We ran HISS on an I dopant on a Br site (IBr) (site 1 of 2) in orthorhombic Tl2PdFBr3 [Amm2, #38] (1 in every 12 substituted) (remark: doubtful) and found that its theoretical width of the largest electronic gap close to EF is 2.053 eV.
When a neutral Se interstitial (Se_i) in monoclinic HfZr4Se10 [C2/m, #12] (30 atoms/cell) is calculated with GFN1-xTB (tight binding) (remark: doubtful: it relaxed to a cell whose proportions differ from the given one's by over 8%), the theoretical width of the largest electronic gap close to EF is 0.213 eV and the theoretical gap between the highest occupied and lowest unoccupied levels is 0.213 eV.
When rhombohedral Sc2GaAl2N5 [R-3m, #166] is calculated with HISS, the theoretical width of the largest electronic gap close to EF is 3.021 eV and the theoretical gap between the highest occupied and lowest unoccupied levels is 3.021 eV.
We ran TASK on a neutral Se-on-Te antisite defect (SeTe) in trigonal Pb2SnSe2Te [P3m1, #156] (24 atoms/cell) and found that its theoretical width of the largest electronic gap close to EF is 1.001 eV and its theoretical gap between the highest occupied and lowest unoccupied levels is 1.001 eV.
When a F dopant on a C site (FC) (site 6 of 6) in monoclinic Si2C3 [Cm, #8] (1 in every 30 substituted) is calculated with DSH, the theoretical width of the largest electronic gap close to EF is 1.252 eV, the theoretical gap between the highest occupied and lowest unoccupied levels is 1.252 eV, the net μ_spin per cell is 1 μB and the maximum local spin moment is 0.379 μB.
When Cl substituting for O (site 1 of 3) in Sr2MgMoO6 [P-1] (1 in 24) is calculated with HSE06, the theoretical width of the largest electronic gap close to EF is 2.747 eV, the theoretical gap between the highest occupied and lowest unoccupied levels is 0.303 eV and the maximum local spin moment is 0.710 μB. As measured, undoped Sr2MgMoO6 (P-1) has an optical gap of 2.7 eV (at room temperature, from the onset of optical absorption).
We ran HSEsol on monoclinic SrTcO3 [C2/m, #12] and found that its theoretical width of the largest electronic gap close to EF is 1.589 eV and its theoretical gap between the highest occupied and lowest unoccupied levels is 1.589 eV.
We ran HSE06 on Bi substituting for Lu in scheelite-type LuVO4 [I41/a] (1 in 8) and found that its theoretical width of the largest electronic gap close to EF is 3.814 eV and its theoretical gap between the highest occupied and lowest unoccupied levels is 3.814 eV. Experimentally, undoped LuVO4 (I41/amd) has a band gap of 3.76 eV (optical absorption).